Measurements on TiRh3 (Pm-3m) find a volume of 13.96 Å³/atom (diffraction). Calculations on TiRh3 (Pm-3m) with r²SCAN yield a cell volume per atom of 13.9 A^3/atom.
Calculations on ordered Mg0.5Zn0.25Cd0.25O (I-4) with MACE-MPA-0 (machine-learned potential) yield a cell volume per atom of 13.3 A^3/atom.
With r²SCAN, we obtain for AlCo3Y2 (R-3m) a cell volume per atom of 15.7 A^3/atom.
Calculations on AlRu3Nb2 (Cmmm) with SevenNet-l3i5 (machine-learned potential) (remark: doubtful: it relaxed to a cell whose proportions differ from the given one's by over 8%) yield a cell volume per atom of 15.3 A^3/atom.
With r²SCAN, we obtain for Fe2LiSi (Fm-3m) (remark: doubtful) a cell volume per atom of 11.7 A^3/atom.
As measured, unstrained NbIr3 (Pm-3m) has a volume of 14.75 Å³/atom (diffraction). Calculations on NbIr3 (Pm-3m) (+2% uniaxial strain along [111]) with PET-OMAD-S (machine-learned potential) yield a cell volume per atom of 14.8 A^3/atom.
With r2SCAN+rVV10, we obtain for Mo2TiS5Se (Cm) a cell volume per atom of 19.0 A^3/atom.
With mBEEF, we obtain for Sc2ZrZn (P4/mmm) a cell volume per atom of 21.4 A^3/atom.
With LDA, we obtain for Rb4HFBr2 (P2/m) a cell volume per atom of 28.9 A^3/atom.
With PBEsol, we obtain for InRbO2 (R3m) a cell volume per atom of 15.3 A^3/atom.
Calculations on Nb4Zr (R-3m) with LDA yield a cell volume per atom of 18.1 A^3/atom.
Calculations on In7Au4Sb (P-43m) with PBEsol yield a cell volume per atom of 23.7 A^3/atom.
Experimentally, AgAlS2 (P3m1) has a volume of 18.14 Å³/atom (diffraction). Calculations on silver aluminum disulfide (Pna2_1) with r2SCAN+D4 yield a cell volume per atom of 21.0 A^3/atom.
Calculations on ordered Mg0.2Zn0.8 (I4/m) with PBEsol yield a cell volume per atom of 15.3 A^3/atom.
Calculations on GaAl3N4 (P-43m) with r²SCAN yield a cell volume per atom of 10.7 A^3/atom.
Calculations on lithium zirconium oxide (Cmmm) with WC yield a cell volume per atom of 10.8 A^3/atom.
Experiment gives RuV (Pm-3m) a volume of 13.50 Å³/atom (diffraction). Calculations on CsCl-type RuV with PET-OMAD-S (machine-learned potential) yield a cell volume per atom of 13.1 A^3/atom.
Calculations on Hf2GeAs3 (P-4m2) with SCAN yield a cell volume per atom of 18.3 A^3/atom.
With PBEsol, we obtain for CoGeN2 (P6_3/mmc) a cell volume per atom of 10.0 A^3/atom.
Calculations on AuTiZr2 (P4/mmm) (+0.8% (100) biaxial strain) with PET-OMat-S (machine-learned potential) yield a cell volume per atom of 20.3 A^3/atom.
With HISS+SOC, we obtain for ordered HgBe2S1.5Se1.5 (P3m1) a cell volume per atom of 19.0 A^3/atom.
With LDA, we obtain for GeSi11 (Pmm2) a cell volume per atom of 19.9 A^3/atom.
With PBE0+SOC, we obtain for ZnSnO3 (Amm2) a cell volume per atom of 16.7 A^3/atom.
Calculations on W3RuO8 (Immm) with LDA yield a cell volume per atom of 10.7 A^3/atom.
Calculations on CrRbSe2 (I-4m2) with r²SCAN yield a cell volume per atom of 28.3 A^3/atom.
Calculations on ordered K2Si0.5Ge0.5As2 (I222) with r²SCAN yield a cell volume per atom of 30.3 A^3/atom.
With r2SCAN+SOC, we obtain for ordered W1.5Mo1.5Pt (P-4m2) a cell volume per atom of 15.5 A^3/atom.
With r²SCAN, we obtain for Al2Ru3W (P4/mmm) (+1% (100) biaxial strain) a cell volume per atom of 14.0 A^3/atom.
With PBEsol, we obtain for PdNb3 (Pm-3n) a cell volume per atom of 16.9 A^3/atom.
With PBEsol, we obtain for Al3Ga3InN7 (R3m) a cell volume per atom of 11.5 A^3/atom.
Calculations on TaRuAl (Imma) with HSEsol yield a cell volume per atom of 14.8 A^3/atom.
With HISS, we obtain for AlZr2 (Amm2) a cell volume per atom of 21.2 A^3/atom.